Task: estimate the PBE0 result for NbZrAcO6 (space group No. 10).
Answer: volume 15.0 Å³ per atom

Task: estimate the r²SCAN result for GaBe4O4N (space group No. 44).
Answer: volume 7.8 Å³ per atom

Task: estimate the r2SCAN+U+rVV10 result for MnPbSBr2 (space group No. 62).
Answer: volume 26.2 Å³ per atom

Q: What does r²SCAN give for LaNF (space group No. 12)?
A: The volume is 15.2 Å³ per atom.

Q: What does r2SCAN+U give for Ti2Cu3Na6GeO12 (space group No. 7)?
A: The volume is 13.6 Å³ per atom.

Task: estimate the GGA-PBEsol result for RuFe2Te6 (space group No. 162).
Answer: volume 21.2 Å³ per atom

Task: estimate the r²SCAN result for Ca6CBi2 (space group Fm-3m).
Answer: volume 28.8 Å³ per atom

Q: What does r²SCAN give for OsReMoB6 (space group No. 40)?
A: The volume is 9.1 Å³ per atom.

Q: What does r²SCAN give for Al3ZnLa (space group No. 107)?
A: The volume is 20.3 Å³ per atom.

Q: What does r2SCAN+U give for MnRh2O4 (space group P2/m)?
A: The volume is 11.3 Å³ per atom.

Q: What does r²SCAN give for Zn2Ag2GeSiTe6 (space group No. 4)?
A: The volume is 31.0 Å³ per atom.

Task: estimate the HSE06 result for Cu3Mg2SbO6 (space group R-3c).
Answer: volume 11.9 Å³ per atom

Task: estimate the r²SCAN result for Sc2Au2SnSi (space group R3m).
Answer: volume 21.0 Å³ per atom

Q: What does r2SCAN+rVV10 give for CdHgAg (space group No. 107)?
A: The volume is 19.7 Å³ per atom.

Q: What does r²SCAN give for Al4GaCuSe8 (space group No. 111)?
A: The volume is 23.8 Å³ per atom.

Q: What does r²SCAN give for Zr2Sc2YN5 (space group No. 12)?
A: The volume is 12.3 Å³ per atom.

Q: What does r²SCAN give for Li2Mn3Co3NiGe3 (space group Imm2)?
A: The volume is 11.9 Å³ per atom.

Task: estimate the r2SCAN+rVV10 result for BiSbTe3 (space group C2/m).
Answer: volume 34.5 Å³ per atom

Q: What does r²SCAN give for B9C7N8 (space group No. 160)?
A: The volume is 9.4 Å³ per atom.

As measured, CaTiSiO5 (C2/c) has a volume of 11.43 Å³/atom (diffraction).
Q: What does r2SCAN+rVV10 give for CaTiSiO5 (space group C2/c)?
A: The volume is 11.4 Å³ per atom.

Task: estimate the r²SCAN result for MoTa2SnSe3S3 (space group No. 156).
Answer: volume 21.2 Å³ per atom

Q: What does r²SCAN give for Hf4Zn4Cd2Ba7O21 (space group No. 65)?
A: The volume is 15.9 Å³ per atom.

Task: estimate the r²SCAN result for Ga12PtY4 (space group No. 229).
Answer: volume 18.5 Å³ per atom

Task: estimate the r²SCAN result for CuBS2 (space group No. 29).
Answer: volume 14.1 Å³ per atom